Simulation summary

cubic hafnia (HfO₂) (#205) / HSE06@PBE / calculated band-gap energy: 5.78 eV [lab value: HfO2 (amorphous): band gap 5.7 eV (electron energy loss spectroscopy)]
TiSnS4, sheet, on the lattice of ZrSnS4 / HSEsol / calculated band-gap energy: 0.90 eV
tetragonal Al₂BiLaO₆ (#132), uniaxial strain ∥ [100]: +1.5% / HSE06@PBE / calculated band-gap energy: 4.22 eV
CuGaO2 (P3m1), on the lattice of CuAlO2 / PW91 / calculated band-gap energy: 0.00 eV [lab value: unstrained CuGaO2 (delafossite): optical gap 3.6 eV (direct absorption edge)]
2H-silicon carbide (#186) / PBE+D3(BJ) / calculated band-gap energy: 2.28 eV [lab value: band gap 3.3 eV (2H, 298 K, indirect, approximate)]
SnGeSb₄Te₈, two-dimensional crystal / DFT-PBEsol / calculated band-gap energy: 0.16 eV
WC-type niobium mononitride, -3.6% equibiaxial strain in (101̄0), other strain components zero / revTPSS / calculated band-gap energy: 0.00 eV [lab value: unstrained NbN (Fm-3m): band gap 0 eV (a metal, no gap)]
orthorhombic AlZrB₄ (#47) / RPBE / calculated band-gap energy: 0.00 eV
cubic cerium dioxide / hybrid DFT (HSE06) / calculated band-gap energy: 3.49 eV [lab value: band gap 3.2 eV (fluorite, single crystal, UV-visible absorption)]
ZrPtS2Se2 (P3m1), +0.75% shear strain between [0001] and [1-100] / PBE+rVV10L / calculated band-gap energy: 0.00 eV
rhombohedral AlAuAsI (#160), -0.8% (0001) biaxial strain / HSE06@PBE / calculated band-gap energy: 1.67 eV
YAl2GaN4 (I4/mmm) / hybrid DFT (HSE06) / calculated band-gap energy: 2.69 eV
orthorhombic Nb₃Ag₂S₆Te (#38) / WC / calculated band-gap energy: 0.00 eV
tetragonal OsK₂H₅Br (#107) / hybrid DFT (HSE06) (remark: not the ground state) / calculated band-gap energy: 1.73 eV
Sn (Ia-3), +2% uniaxial strain along [001], other dimensions held / rev-vdW-DF2 / calculated band-gap energy: 0.00 eV [lab value: unstrained Sn (α): band gap 0.0 eV (0 K, direct)]
orthorhombic MoWVSi₆ (#42), +6.75% shear, axes [100] and [010] / DFT-PBE / calculated band-gap energy: 0.00 eV